DFT results

Sc2VZnN (P4/mmm); r²SCAN; V/N 15.4 Å³/atom
ZnCu₂GeTeSe₃ (Cm, monoclinic); PBEsol; V/N 22.6 Å³/atom
Cs₂YbCl₄ (I4/mmm, tetragonal), +1.5% biaxial strain parallel to (001); r²SCAN; V/N 36.6 Å³/atom
FeNi₅ (P-6m2, hexagonal); PBEsol; V/N 10.5 Å³/atom
NbRuGe (P-6m2, hexagonal); r²SCAN; V/N 15.3 Å³/atom
GeS₂ (Ibam, orthorhombic); r2SCAN+D3(BJ); V/N 25.8 Å³/atom [experimental value: GeS2 (I-42d): volume = 22.88 Å³/atom (diffraction)]
Sn₂S₃Te (P-3m1, trigonal); BEEF-vdW; V/N 28.3 Å³/atom
Li5Pt (P-62m); PBEsol; V/N 14.9 Å³/atom
RuAsP (Pmn2₁, orthorhombic), +3% biaxial strain parallel to (001); PBEsol; V/N 16.2 Å³/atom
Ga2Al3N5 (I4/mmm), at 2 GPa; PET-OMAD-S (machine-learned potential); V/N 8.7 Å³/atom
InGa₃P₂As₂ (P3m1, trigonal); optB88-vdW; V/N 24.0 Å³/atom
NiMn (R-3m, rhombohedral); MEAM (force field); V/N 11.7 Å³/atom [experimental value: NiMn (P4/mmm): volume = 11.89 Å³/atom (diffraction)]
YAgS2 (P212121); HSE06; V/N 22.3 Å³/atom
Hg3SSe2 (P3m1), at 2 GPa; PBEsol; V/N 26.7 Å³/atom
TiNbCN (P-3m1, trigonal); r²SCAN; V/N 10.7 Å³/atom
Cu₂In (Fd-3m, cubic); r²SCAN; V/N 14.6 Å³/atom
CaZrBi₂ (R-3m, rhombohedral), -1.2% strain applied along the [1-100] axis; PET-OMat-S (machine-learned potential); V/N 30.3 Å³/atom
Ga₇AlN₅As₃ (P3m1, trigonal), -4.5% biaxial strain parallel to (0001); HSEsol; V/N 13.7 Å³/atom
Tl₂HgTe₂ (P2₁/m, monoclinic); SG4; V/N 30.8 Å³/atom
SrLa (P-3m1, trigonal); PBEsol; V/N 42.2 Å³/atom
Rb2SiGeH6 (Pm); r²SCAN; V/N 18.6 Å³/atom
In₄P₂AsSb (P-4m2, tetragonal); LDA; V/N 27.4 Å³/atom
Ni₄GaGe₃ (Im-3m, cubic); mBEEF; V/N 12.2 Å³/atom
Sc₄Zr₂ZnGaC₂ (I4/mmm, tetragonal); r2SCAN+SOC; V/N 17.9 Å³/atom